DFT results

CaWO4 (I41/a), +3% biaxial strain in the (100) plane
functional: GGA-PBEsol
cell volume per atom: 13.2 Å³/atom
expt.: unstrained CaWO4 (I41/a): volume = 13.02 Å³/atom (298 K, diffraction)

Sb<sub>2</sub>PTe<sub>3</sub> (Cm), -1% [001] uniaxial strain
functional: rVV10
cell volume per atom: 31.6 Å³/atom

MoCoGe (Pnma), at p = 6 GPa
functional: GGA-PBEsol
cell volume per atom: 12.7 Å³/atom

stannite AZTS
functional: r²SCAN
cell volume per atom: 22.9 Å³/atom

InGa3N3Sb (Cm)
functional: r²SCAN
cell volume per atom: 18.7 Å³/atom

Sc<sub>3</sub>Cu<sub>2</sub>Ag<sub>3</sub> (P-62m)
functional: r²SCAN
cell volume per atom: 18.0 Å³/atom

CSe2 (P-3m1)
functional: LDA
cell volume per atom: 15.6 Å³/atom

Ti<sub>3</sub>V<sub>2</sub>N<sub>4</sub> (C2/m), at p = 16 GPa
functional: GGA-PBEsol
cell volume per atom: 9.3 Å³/atom

double perovskite La<sub>2</sub>FeCoO<sub>6</sub> (R-3)
functional: PET-OMat-S+D3(BJ) (machine-learned potential)
cell volume per atom: 11.5 Å³/atom

Y<sub>2</sub>SiMoO<sub>8</sub> (I-4)
functional: HSE
cell volume per atom: 11.5 Å³/atom

CaIn2Sb (P4/mmm)
functional: PET-MAD-S 1.6 (machine-learned potential)
cell volume per atom: 27.1 Å³/atom

Y2V2O7 (Fd-3m), at 3 GPa
functional: GGA-PBEsol
cell volume per atom: 11.0 Å³/atom